First-principles data

Formula & Symmetry & System & experimental value & Method & Calculated band gap [eV] \\
\hline
tungsten molybdenum carbide (WMoC) & P3m1 & (11$\bar{2}$0) facet, film thickness 4.5 Å & - & vdW-DF & 0.00 \\
Al$_{2}$In$_{4}$P$_{2}$As$_{3}$Sb & P1 & - & - & r2SCAN meta-GGA & 0.77 \\
gallium aluminum arsenide (GaAl$_{5}$As$_{6}$) & Pmm2 & - & - & RPBE+D3 & 1.51 \\
ε-MoO$_{3}$ & - & atomically thin sheet, 2 monolayers & bulk MoO3 (Pnma): optical gap 3.1 eV (commercial sample, approximate, optical absorption edge) & GGA-PBEsol & 1.62 \\
NbW$_{2}$Mo$_{3}$S$_{6}$Se$_{6}$ & P$\bar{6}$2m & - & - & rev-vdW-DF2 & 0.00 \\
(111)-oriented L12 ScPd$_{3}$ surface & Pm$\bar{3}$m & film thickness 4.6 Å & - & GGA-PBE & 0.00 \\
(110)-oriented alpha-CsCl surface & - & film thickness 11.5 Å & bulk CsCl (CsCl type, Pm-3m): band gap 8.3 eV (mostly low-temperature values) & DFT-LDA & 4.32 \\
potassium sodium nitride (KNa$_{2}$N$_{9}$) & C2/m & - & - & r2SCAN+rVV10 & 4.51 \\
(11$\bar{2}$0)-oriented PtSeTe surface & P3m1 & film thickness 5.9 Å & - & DFT-LDA & 0.00 \\
(100)-oriented Li$_{2}$GeO$_{3}$ surface & Cmc2$_{1}$ & film thickness 9.7 Å & bulk Li2GeO3 (Cmc21): optical gap 6.0 eV & HSE06@PBE & 5.65 \\
(110)-oriented L10 PdAu surface & - & film thickness 12.0 Å & - & GGA-PBEsol & 0.00 \\
(11$\bar{2}$0)-oriented CaFCl surface & P6$_{3}$/mmc & film thickness 5.9 Å & - & HSE06@PBE & 6.40 \\